CHGNet 0.3.0 (machine-learned potential) run on KSrCO3F (space group P-6m2), +4.5% uniaxial deformation along [0001] finished: volume = 17 Å³ per atom [experiment: unstrained KSrCO3F (P-6m2): volume 16.07 Å³/atom (293 K, diffraction)]
DFT (LDA) run on TaMoS3Te (space group P3m1) finished: volume = 19 Å³ per atom
MS2 run on rock-salt GeSe finished: volume = 22 Å³ per atom [experiment: GeSe (Pnma): volume 22.57 Å³/atom (diffraction)]
AM05 run on NbMoWTiO8 (space group Pm) finished: volume = 11 Å³ per atom
DFT (PBE) run on WNBr (space group Cmmm) finished: volume = 17 Å³ per atom
PET-MAD-S 1.6 (machine-learned potential) run on Nb3AsP2 (space group Cm), -1% biaxial strain in the (010) plane finished: volume = 16 Å³ per atom
rVV10 run on Pb3BrI5 (space group P3m1) finished: volume = 42 Å³ per atom
PET-OMAD-S+D3(BJ) (machine-learned potential) run on NaLiNb2O6 (space group R3), -0.8% biaxial strain parallel to (0001) finished: volume = 11 Å³ per atom
DFT (PBE) run on NdFe6Te8 (space group R-3) finished: volume = 23 Å³ per atom
DFT (PBEsol) run on In2NP (space group P3m1) finished: volume = 20 Å³ per atom
SevenNet-0 (machine-learned potential) run on MgSnP2 (space group R3m) finished: volume = 26 Å³ per atom
DFT (PBEsol) run on PdNi2 (space group Immm) finished: volume = 12 Å³ per atom